Computed values

GGA-PBE run on WCr3O8 (Cmmm), +1.6% biaxial strain in the (001) plane, other dimensions held finished: density of states within about 0.4 eV of the Fermi energy = 0.241 states/eV per atom, spin polarization near the Fermi level = 86.28 %, highest spin moment of any atom = 2.740 μB
GGA-PBE run on fcc iridium finished: volume per atom = 15 Å3/atom [experiment: volume = 14.15 Å³/atom (diffraction)]
PET-OMat-S (machine-learned potential) run on hexagonal niobium diboride finished: lowest Γ-point phonon frequency excluding acoustic modes (imaginary reported as negative) = 406.4 cm-1
GGA-PBEsol run on In2GaAlS6 (R3) finished: volume per atom = 20 Å3/atom